Relaxed structures from a DFT study of AlSb (F-43m) with Te on 1.56% of the Sb sites (2.7×10²⁰ cm⁻³); periodic array of neutral dopants, at the undoped r2SCAN+rVV10 lattice

They can include metastable forms, forms that only their symmetry keeps from distorting, and reference structures, such as a clean host or a free molecule. Many lattices were held, and may come from another functional.

A doped cell (64 Al, 63 Sb and 1 Te atoms), relaxed in r2SCAN on the undoped crystal's lattice:
128
Lattice="0 12.3163 12.3163 12.3163 0 12.3163 12.3163 12.3163 0" pbc="T T T"
Sb 1.555 1.544 1.544
Sb 4.621 4.621 1.542
Sb 7.695 7.695 1.542
Sb 10.772 10.762 1.544
Al 6.158 3.079 3.079
Al 9.237 6.158 3.079
Al 12.317 9.238 3.095
Al 15.395 12.316 3.095
Sb 4.621 1.542 4.621
Sb 1.541 4.619 4.619
Sb 7.698 4.619 4.619
Sb 4.621 7.695 4.616
Sb 10.774 7.695 4.621
Sb 7.698 10.776 4.619
Sb 13.856 10.777 4.627
Sb 10.778 13.855 4.62
Al 9.237 3.079 6.158
Al 6.158 6.158 6.158
Al 12.318 6.159 6.159
Al 9.239 9.239 6.159
Al 15.398 9.235 6.163
Al 12.314 12.318 6.163
Al 18.473 12.314 6.159
Al 15.393 15.394 6.159
Sb 7.695 1.542 7.695
Sb 4.621 4.616 7.695
Sb 10.774 4.621 7.695
Sb 1.555 7.693 7.693
Sb 7.7 7.695 7.695
Sb 13.855 7.699 7.699
Sb 4.623 10.762 7.693
Sb 10.778 10.776 7.699
Sb 16.934 10.778 7.699
Sb 7.699 13.855 7.698
Sb 13.857 13.855 7.699
Sb 10.778 16.934 7.698
Al 12.317 3.095 9.238
Al 9.239 6.159 9.239
Al 15.398 6.163 9.235
Al 6.174 9.238 9.238
Al 12.317 9.238 9.238
Al 18.469 9.235 9.235
Al 9.242 12.318 9.235
Al 15.395 12.316 9.238
Al 21.538 12.316 9.238
Al 12.314 15.39 9.235
Al 18.473 15.394 9.239
Al 15.395 18.459 9.238
Sb 10.772 1.544 10.762
Sb 7.698 4.619 10.776
Sb 13.856 4.627 10.777
Sb 4.623 7.693 10.762
Sb 10.778 7.699 10.776
Sb 16.934 7.699 10.778
Te 1.54 10.777 10.777
Sb 7.706 10.777 10.777
Sb 13.856 10.777 10.777
Sb 20.006 10.777 10.777
Sb 4.623 13.86 10.792
Sb 10.778 13.855 10.778
Sb 16.934 13.855 10.776
Sb 7.698 16.935 10.778
Sb 13.856 16.927 10.777
Sb 10.772 20.01 10.792
Al 15.395 3.095 12.316
Al 12.314 6.163 12.318
Al 18.473 6.159 12.314
Al 9.242 9.235 12.318
Al 15.395 9.238 12.316
Al 21.538 9.238 12.316
Al 6.174 12.316 12.316
Al 12.317 12.316 12.316
Al 18.469 12.318 12.318
Al 9.239 15.394 12.314
Al 15.398 15.39 12.318
Al 21.552 15.397 12.324
Al 12.317 18.459 12.316
Al 18.476 18.472 12.324
Al 24.579 12.37 12.37
Al 15.449 21.5 12.37
Sb 10.778 4.62 13.855
Sb 7.699 7.698 13.855
Sb 13.857 7.699 13.855
Sb 4.623 10.792 13.86
Sb 10.778 10.778 13.855
Sb 16.934 10.776 13.855
Sb 7.7 13.858 13.858
Sb 13.855 13.855 13.855
Sb 20.013 13.855 13.855
Sb 10.774 16.932 13.858
Sb 16.934 16.934 13.855
Sb 13.841 20.01 13.86
Al 15.393 6.159 15.394
Al 12.314 9.235 15.39
Al 18.473 9.239 15.394
Al 9.239 12.314 15.394
Al 15.398 12.318 15.39
Al 21.552 12.324 15.397
Al 12.318 15.394 15.394
Al 18.475 15.396 15.396
Al 24.625 15.397 15.397
Al 15.403 18.472 15.397
Al 21.553 18.474 15.396
Al 18.476 21.546 15.397
Sb 10.778 7.698 16.934
Sb 7.698 10.778 16.935
Sb 13.856 10.777 16.927
Sb 10.774 13.858 16.932
Sb 16.934 13.855 16.934
Sb 13.855 16.935 16.935
Sb 20.014 16.935 16.935
Sb 16.934 20.015 16.936
Al 15.395 9.238 18.459
Al 12.317 12.316 18.459
Al 18.476 12.324 18.472
Al 15.403 15.397 18.472
Al 21.553 15.396 18.474
Al 18.475 18.474 18.474
Al 24.625 18.472 18.472
Al 21.552 21.546 18.472
Sb 10.772 10.792 20.01
Sb 13.841 13.86 20.01
Sb 16.934 16.936 20.015
Sb 20.013 20.015 20.015
Al 15.449 12.37 21.5
Al 18.476 15.397 21.546
Al 21.552 18.472 21.546
Al 24.579 21.5 21.5
